- tetragonal Au₂MgSr in P4/mmm: MS-B86bl density of states within about 0.2 eV of the Fermi level 0.450 states/eV per atom
- LaPrSc2Pt4Zn2 in C222: PBEsol mean distance from Pr to its 8 nearest neighbours 3.148 Å
- orthorhombic CsNa₂O₆RbTi₂ in Amm2, +2.4% uniaxial strain along [100]: PBEsol lowest optical phonon at the zone centre (negative if imaginary) 35.12 cm⁻¹, mean electronic relative permittivity 3.559, long-wavelength refractive index (mean over directions) 1.887
- trigonal Nb₄W₅ in P3̄m1: PBEsol (remark: doubtful) density of states within about 0.2 eV of the Fermi level 0.517 states/eV per atom
- rhombohedral Cd₃SSe₃Sn in R3m, at 1 GPa: r²SCAN lowest optical phonon at the zone centre (negative if imaginary) 49.98 cm⁻¹
- trigonal HfMgSc in P3m1: HSE12 volume 23.6 Å³ per atom
- hexagonal AlHPRb in P6₃mc, +3% biaxial strain in the (0001) plane: PET-OMAD-S (machine-learned potential) volume 22.1 Å³ per atom
- Ga3P2Sb in I-4m2: HSE03 theoretical band gap 1.05 eV [experiment: Ga3P2Sb (alloy, F-43m): band gap = 1.7 eV (film, spectroscopic ellipsometry)]
- rhombohedral Ir₄P₄Se₃Te in R3, on the lattice of Ir4As4TeSe3: r²SCAN lowest optical phonon at the zone centre (negative if imaginary) 112.3 cm⁻¹
- cubic MnRhSiTi in F4̄3m: HSE06 bulk modulus 243 GPa
- orthorhombic AgBaPdSr in Amm2: r²SCAN energy of formation -0.43 eV per atom
- trigonal I₂SSr₂ in P3̄m1: rVV10 volume 36.9 Å³ per atom